First-principles data

Compound & Symmetry & expt. & Theory & Formation energy [eV/atom] \\
\hline
Gd(CN2)Cl & P21/m & - & r2SCAN & -1.4 \\
Ge$_{3}$Ir$_{2}$Y$_{3}$ & Cmcm & - & r2SCAN & -1.0 \\
NH4InI3 & Pmm2 & - & r2SCAN+rVV10 & -0.5 \\
Mn$_{3}$ZnC & #221 & - & r2SCAN & -0.1 \\
Pt$_{3}$Sr$_{7}$ & Pnma & - & r2SCAN & -0.7 \\
Li$_{2}$Rb$_{2}$S$_{4}$Th & C2/m & - & r2SCAN+rVV10 & -1.8 \\
NiAs-type PtSn & P63/mmc & formation enthalpy -117.2 kJ/mol (298 K, direct calorimetry) & r2SCAN & -0.6 \\
Ca3MgBr2Cl6 & C2/m & - & r2SCAN+rVV10 & -2.5 \\
TaPd6Cu5 & Cmmm & - & r2SCAN & -0.2 \\
Al$_{3}$Pd$_{2}$Ti$_{3}$ & Pmmm & - & r2SCAN & -0.6 \\
S$_{3}$SmTm & Pnma & - & r2SCAN & -2.4 \\
B$_{2}$MoW & Pmc2$_{1}$ & - & r2SCAN & -0.4 \\
NbO$_{8}$Sb$_{3}$ & Pc & - & r2SCAN & -1.9 \\
Gd$_{4}$InIr & F-43m & - & r2SCAN & -0.6 \\
Al$_{2}$Br$_{2}$SSe & Cm & - & r2SCAN+rVV10 & -1.2 \\
AcNaO$_{6}$Te$_{2}$ & C2/c & - & r2SCAN & -2.0 \\
Br$_{8}$Cs$_{3}$Mn$_{2}$Tl & P-3m1 & - & r2SCAN+U+rVV10 & -1.5 \\
Y2Pt4GaGe3 & P-4m2 & - & r2SCAN & -1.0 \\
Nb3Mn7FeIn & P3m1 & - & r2SCAN & 0.0 \\
BS$_{3}$Tl & Cc & - & r2SCAN & -0.5 \\
MgMoO$_{6}$Ti & P4$_{2}$nm & - & r2SCAN & -2.7 \\
LaNp$_{4}$O$_{12}$ & C2/m & - & r2SCAN & -3.3 \\
Heusler TbCu2In & - & - & r2SCAN & -0.4 \\
C$_{6}$H$_{6}$N$_{4}$O$_{4}$ & P-1 & - & r2SCAN+rVV10 & -0.2 \\